When a (11-20)-oriented AsIn$_{3}$PSb surface [P3m1] (film thickness 8.7 Å) is calculated with DFT (PBE), the calculated electronic band gap is 0.9 eV.
We ran DFT (PBEsol) on the (10-11) surface of Ca2P [R-3m] (3.5 Å film) and found that its specific surface energy is 0.6 J m⁻².
We ran DFT (PBEsol) on the (10-10) surface plane of scandium indium nitride (ScInN$_{2}$) [R-3m] (film thickness 4.7 Å) and found that its mean NN distance is 2.094 Å, its distance between the top and bottom atomic planes of the slab is 4.897 Å and its minimum interatomic distance is 1.982 Å.
We ran DFT (PBEsol) on magnesium metatitanate [C2/m] and found that its calculated widest gap in the density of states around E$_{F}$ is 2.834 eV and its calculated highest occupied to lowest unoccupied eigenvalue gap is 2.834 eV. In experiments on MgTiO3 (geikielite, R-3), the band gap is 3.7 eV.
We ran DFT (r2SCAN) on a neutral S vacancy (site 3 of 5) in Cd3Be3S5Se [P3m1] (36-atom cell) and found that its average nearest-neighbor outward relaxation at the defect site is 0.289 Å and its max. displacement of host atoms is 1.667 Å.
We ran SevenNet-l3i5 (machine-learned potential) on a (0001)-oriented β-silicon nitride surface (film thickness 4.4 Å) and found that its specific surface energy is 2.8 J m⁻². Measurements on Si3N4 (phase not stated) find a mean surface energy of 1.8 J/m² (clean powder).
When a (110)-oriented platinum surface [Fm-3m] (film thickness 20.8 Å) is calculated with DFT (PBEsol), the electronic DOS in a window of about ±0.2 eV centered on the Fermi energy is 1.784 states/eV per atom.
When N-phase sodium niobium oxide is calculated with DFT (r2SCAN), the mean atomic volume is 12 Å3/atom. In the lab, it shows a volume of 11.93 Å³/atom (84 K, diffraction).
When a neutral N vacancy (site 3 of 4) in TiMo7N8 [P3m1] (32-atom cell) is calculated with DFT (PBEsol), the electronic DOS in a window of about ±0.4 eV centered on the Fermi energy is 0.429 states/eV per atom.
We ran DFT (LDA) on a (11-20)-oriented Al$_{2}$InNP$_{2}$ surface [P3m1] (film thickness 3.7 Å) (remark: doubtful: it includes the strain energy of another functional's geometry) and found that its specific surface energy is 0.5 J m⁻².
We ran DFT (LDA) on the (010) surface plane of zirconium titanium silicide (ZrTiSi$_{4}$) [Amm2] (film thickness 5.4 Å) and found that its electronic DOS in a window of about ±0.2 eV centered on the Fermi energy is 0.807 states/eV per atom.
When a (11-20)-oriented HgMgSeTe surface [R3m] (film thickness 4.4 Å) is calculated with DFT (PBEsol), the electron affinity (EA) is 3.7 eV.
When the (110) surface of B2 FeRh [Pm-3m] (8.4 Å film) is calculated with DFT (PBEsol), the total magnetic moment per atom is 2.1 Bohr magnetons per atom.
When the (11-20) surface plane of MgTiNi$_{2}$Bi$_{2}$ intermetallic [R3m] (film thickness 8.6 Å) is calculated with DFT (PBE) (remark: doubtful: the gap is so narrow that the bands may be crossed or inverted), the calculated electronic band gap is 0.1 eV.
When tin silicide (Sn$_{2}$Si$_{3}$) [C2/m] is calculated with DFT (PBEsol), the lattice parameter along the a axis is 7.150 Å, the lattice parameter b is 4.129 Å and the c-axis lattice parameter is 17.29 Å.
We ran DFT (r2SCAN) on a S atom occupying an As lattice site (site 6 of 6) in indium gallium arsenide (InGaAs$_{2}$) [Cm] (dopant: S, 8.33%) and found that its lattice parameter along the a axis is 21.60 Å, its lattice parameter b is 4.164 Å, its c-axis lattice parameter is 7.275 Å, its doped-site bond distance d$_{avg}$, averaged over the 4 nearest neighbours is 2.585 Å and its change in average atomic volume is 0.656 %.
We ran PBE+D3 on a (010)-oriented orthorhombic bismuth fluoride surface (film thickness 10.8 Å) (remark: doubtful: it includes the strain energy of another functional's geometry) and found that its specific surface energy is 0.5 J m⁻².
When an isolated sheet of titanium tin sulfide (TiSnS$_{4}$) [P2/m] (1-layer slab) is calculated with DFT (r2SCAN) (remark: doubtful: it includes the strain energy of another functional's geometry), the ΔE$_{f}$ is -0.9 eV atom⁻¹.
When a (11-20) slab of gallium aluminum antimonide (Ga$_{3}$Al$_{2}$Sb$_{5}$) (~9 Å thick ({110} of the parent cubic lattice)) is calculated with PW91, the electron affinity (EA) is 3.8 eV.
When a (110)-oriented magnesia surface [F-43m] (film thickness 8.2 Å) is calculated with AM05, the E$_{vac}$ − E$_{VBM}$ is 5.1 eV. As measured, MgO (Fm-3m) has an ionisation energy of 6.7 eV (MIES).
We ran PBE+D3(BJ) on an isolated sheet of hafnium titanium selenide (Hf$_{3}$TiSe$_{8}$) [C2/m] (1-layer slab) and found that its mean NN distance is 2.626 Å, its thickness between the outermost atoms is 3.230 Å, its lattice parameter along the a axis is 3.681 Å and its lattice parameter b is 12.73 Å.
When the (11-20) surface plane of gallium aluminum antimonide (Ga$_{2}$AlSb$_{3}$) [P3m1] (film thickness 6.6 Å) is calculated with HSE06@PBE, the E$_{vac}$ − E$_{VBM}$ is 5.0 eV.
We ran DFT (PBEsol) on a Te atom occupying a Se lattice site in zinc-blende beryllium selenide (1/27 substitution) and found that its lattice parameter along the a axis is 5.160 Å, its doped-site bond distance d$_{avg}$, averaged over the 4 nearest neighbours is 2.361 Å and its change in average atomic volume is 1.068 %.
When TaTe4 [P4/mcc] is calculated with DFT (r2SCAN), the lattice parameter along the a axis is 6.618 Å, the c-axis lattice parameter is 6.919 Å, the ρ is 7.577 g/cm^3, the mean NN distance is 2.892 Å and the minimum interatomic distance is 2.892 Å. Experimentally, it has a = 6.51, c = 6.81 Å (powder X-ray diffraction).